compound & space group & system & method & remark & result & lab value \\
\hline
orthorhombic CoNiSn2 & #25 & - & DFT-r2SCAN & - & DOS near EF (about ±0.2 eV) 0.358 states/eV per atom; mean Fermi speed 3.891 10⁵ m/s; DOS spin polarization near EF -1.22 %; maximum local spin moment 1.290 μB & - \\
BiYO3 & Pmm2 & on the lattice of BiScO3 & PBE+D3(BJ) & - & mean nearest-neighbour (NN) spacing 2.205 Å; average of the 6 shortest interatomic distances from the Y site 2.209 Å & - \\
W4Co2C & Fd-3m & - & DFT-PBE & - & cell parameter a 11.30 Å & a = 11.21 Å \\
tetragonal SnZnO2 & #99 & at p = 2 GPa & DFT (LDA) & - & computed energy band gap 1.04 eV & - \\
Sn2BiNbO6 & - & atomically thin sheet, +1.6% in-plane biaxial strain & DFT-PBEsol & - & ionization potential 5.51 eV & - \\
trigonal PbZn2S2Se & #156 & - & DFT-PBE & - & volumetric mass density 5.155 g cm⁻³; mean nearest-neighbour (NN) spacing 2.479 Å; cell parameter a 4.023 Å; unit-cell edge length c 11.05 Å; average of the 4 shortest interatomic distances from the Zn site 2.445 Å & - \\
orthorhombic Pt3Zn3SnSb & #25 & (100) biaxial strain, ε = +0.75% & DFT-PBE & - & longest Sb bond length in the first coordination shell 3.098 Å; strain component in the direction normal to (100) -1.087 % & - \\
ZrMoN2 & P-6m2 & -2% biaxial strain in the (10-10) plane & SevenNet-0 (machine-learned potential) & - & mean atomic volume 10.7 Å³ per atom & - \\
trigonal W2Mo2SSe7 & #156 & (0001) biaxial strain, ε = -1% & PBE+D3(BJ) & - & mean atomic volume 19.2 Å³ per atom & - \\
orthorhombic ZrGeO4 (zirconium germanate) & #65 & ε_[100] = +1%, uniaxial & DFT-PBEsol & - & cell parameter a 6.603 Å; unit-cell edge length b 6.683 Å; unit-cell edge length c 3.046 Å; volumetric mass density 5.631 g cm⁻³; mean nearest-neighbour (NN) spacing 1.950 Å; smallest first-neighbour distance of oxygen 1.910 Å & - \\
trigonal SiGe11 & #156 & ε_[11-20] = +1.5%, uniaxial & PET-OMat-S (machine-learned potential) & - & energy relative to the unstrained structure 1.617 meV per atom; uniaxial stress σ (positive in tension) 1.488 GPa & - \\
orthorhombic FeSb2 (iron diantimonide) & #58 & - & DFT-r2SCAN & - & maximum local spin moment 1.460 μB & - \\
orthorhombic Cu2GeSe3 & Imm2 & -1.5% biaxial strain in the (001) plane, other dimensions held & DFT-r2SCAN & - & mean nearest-neighbour (NN) spacing 2.364 Å; smallest first-neighbour distance of germanium 2.356 Å; longest Ge bond length in the first coordination shell 2.482 Å & - \\
NiAs-type chromium antimonide & - & at p = 5 GPa & DFT-PBEsol & - & DOS near EF (about ±0.2 eV) 0.597 states/eV per atom; DOS spin polarization near EF 20.31 %; maximum local spin moment 2.429 μB & CrSb (P63/mmc) at ambient pressure: ordered moment 2.7 μB (for Cr, 298 K, neutron diffraction) \\
rhombohedral Pb2SeTe & #166 & (0001) biaxial strain, ε = -0.5% & PBEsol0 & - & computed energy band gap 1.45 eV & unstrained PbSe0.5Te0.5 (alloy, Fm-3m): band gap 0.3 eV (300 K, optical gap) \\
monoclinic Fe5Pt2 & #12 & lattice fixed to that of Fe5Ni2 & DFT-PBEsol & doubtful & mean nearest-neighbour (NN) spacing 2.362 Å; average of the 12 shortest interatomic distances from the Pt site 2.539 Å & - \\